Ag1 Ni1 Rh1 Ru1 (space group Cmm2) by PET-OMat-S (machine-learned potential) => volume 14.3 Å^3/atom
Al2 Cu1 (space group I4_1/amd) by r²SCAN => volume 14.8 Å^3/atom [expt.: Al2 Cu1 (I4/mcm): volume = 14.96 Å³/atom (diffraction)]
Cs2UO2Cl4 (space group C2/m), +0.75% biaxial strain in the (001) plane by GGA-PBEsol => volume 28.9 Å^3/atom [expt.: unstrained Cs2UO2Cl4 (C2/m): volume = 28.39 Å³/atom (20 K, diffraction)]
Ir1 La4 O7 (space group C2/m), 6 GPa by vdW-DF-cx => volume 14.6 Å^3/atom
WC (space group P4/nmm) by BEEF-vdW => volume 10.6 Å^3/atom [expt.: WC (P-6m2): volume = 10.38 Å³/atom (diffraction)]
Fe2 P2 U1 (space group P4/nmm), biaxially strained by +0.5% in the (001) plane by MACE-MPA-0 (machine-learned potential) => volume 13.5 Å^3/atom
COTe (space group R3m) by PBEsol+D3 => volume 24.8 Å^3/atom
Ge1 Ir1 Ta1 (space group P-42m) by GAM => volume 18.5 Å^3/atom
MnFe5CoGe (space group P2/m), +3% biaxial strain in the (100) plane by GGA-PBEsol => volume 11.6 Å^3/atom
As2 B5 P1 Sb2 (space group I-4m2) by r²SCAN => volume 14.9 Å^3/atom
Co1 Fe5 Ni2 Pd2 (space group P4/mmm), biaxially strained by -1% in the (001) plane by r²SCAN => volume 12.2 Å^3/atom
C1 Si7 Sn8 (space group R3m), 4 GPa by MACE-MPA-0 (machine-learned potential) => volume 24.6 Å^3/atom
K1 Nb1 S3 (space group Amm2), [001] axis strained uniaxially by -3.6% by PET-OMAD-S (machine-learned potential) => volume 22.7 Å^3/atom
Ba1 Li4 Sb2 (space group R-3m) by N12 => volume 23.8 Å^3/atom
Pb2 Se1 Te1 (space group P3m1) by optB88-vdW => volume 40.4 Å^3/atom
CaLu2ZrO6 (space group R3) by HSE => volume 13.7 Å^3/atom
Ge2 Ni1 (space group Cmce) by r²SCAN => volume 14.8 Å^3/atom
Ca1 Li1 (space group Pm-3m) by GGA-PBEsol => volume 30.5 Å^3/atom
AgSnBi (space group P-43m) by GGA-PBEsol => volume 26.5 Å^3/atom
Mg1 O12 V5 (space group C2) by MACE-MPA-0 (machine-learned potential) => volume 14.3 Å^3/atom
Mg1 S1 Se1 Zn1 (space group P2/m) by PET-OMat-S (machine-learned potential) => volume 18.8 Å^3/atom
SrAuP (space group P-6m2) by PET-OMat-S (machine-learned potential) => volume 23.7 Å^3/atom
Ge2 Ni1 Ti2 (space group C2/m) by SevenNet-l3i5 (machine-learned potential) => volume 15.0 Å^3/atom
GaAl7P2As6 (space group Pm), +1% biaxial strain in the (100) plane by GFN1-xTB (tight binding) => volume 22.0 Å^3/atom
B1 Ni6 Sc2 (space group Fm-3m), [110] axis strained uniaxially by +2.4% by HSE => volume 11.8 Å^3/atom
CuPt-ordered In2AsSb, 6 GPa by rMS-RPBEl => volume 29.2 Å^3/atom
C22 F14 (space group P2_1/c), biaxially strained by -3% in the (010) plane by HSE06+D3 => volume 11.1 Å^3/atom [expt.: unstrained C22 F14 (P21/c): volume = 11.07 Å³/atom (173 K, diffraction)]
In1 Nb7 (space group Cmmm), 3 GPa by r²SCAN => volume 18.0 Å^3/atom
C2 Ca1 Co1 Fe1 (space group I-4m2) by GGA-PBEsol => volume 11.3 Å^3/atom
C6H7IO3 (space group P1) by HSE06+D3 => volume 11.1 Å^3/atom
F5 Fe1 Rb2 (space group P4/mmm) by GGA-PBEsol => volume 18.9 Å^3/atom [expt.: F5 Fe1 Rb2 (Pnma): volume = 16.48 Å³/atom (diffraction)]
F3 Ga1 H3 N1 (space group Aem2), biaxially strained by +0.75% in the (010) plane by WC => volume 9.0 Å^3/atom [expt.: unstrained F3 Ga1 H3 N1 (Aem2): volume = 9.14 Å³/atom (diffraction)]